crystal & space group & case & theory & remark & volume [A^3/atom] & expt. \\
\hline
Cu2GeS2Te & Imm2, no. 44 & - & SG4 & - & 20.3 & - \\
C7H3ClN2O2 & P-1, no. 2 & +0.75% (001) biaxial strain & HSE06+D3 & - & 12.8 & unstrained C7H3ClN2O2 (P-1): volume = 12.91 Å³/atom (294 K, diffraction) \\
Al2NbVO8 (aluminum niobium vanadium oxide) & Pmma, no. 51 & - & PBEsol & - & 11.6 & - \\
Ba2AuP (barium gold phosphide) & R3m, no. 160 & - & PET-OMat-S (machine-learned potential) & - & 38.0 & - \\
C14H14B2N2O12Pt & P-1, no. 2 & - & r2SCAN+D3(BJ) & - & 9.7 & volume = 9.90 Å³/atom (173 K, diffraction) \\
Ta-Pb compound Ta5Pb & Cmmm, no. 65 & - & PBEsol & - & 18.4 & - \\
ZrTe (zirconium telluride) & I41md, no. 109 & - & LDA & - & 23.2 & ZrTe (P-6m2): volume = 23.68 Å³/atom (diffraction) \\
MgCd3Zr4Bi4 & Amm2 & - & PBEsol & - & 24.3 & - \\
PtAg & R-3m & -0.5% biaxial strain in the (0001) plane & PET-OMat-S (machine-learned potential) & - & 16.3 & - \\
Y-Hf-Al compound YHf2Al4 & I4/mmm, no. 139 & -1.6% (001) biaxial strain & MACE-MPA-0 (machine-learned potential) & - & 19.4 & - \\
orthorhombic Ti3Sn & - & -1.5% (001) biaxial strain & HSE06 & - & 17.2 & - \\
Si-V & - & starting from the Cmcm structure & HSE12 & - & 14.6 & Si (Fd-3m): volume = 20.02 Å³/atom (diffraction) \\
CaAg2SnS4 (calcium silver tin sulfide) & I-42m, no. 121 & - & PET-OMAD-S (machine-learned potential) & - & 24.6 & - \\
TaNb2WSe8 & Pmm2 & - & GFN1-xTB (tight binding) & - & 18.5 & - \\
Pd-Ga compound Pd6Ga & R-3, no. 148 & - & HSE06 & - & 15.0 & - \\
InBPSb & P2221, no. 17 & - & optPBE-vdW & doubtful: it relaxed to a cell whose proportions differ from the given one's by over 8% & 22.9 & - \\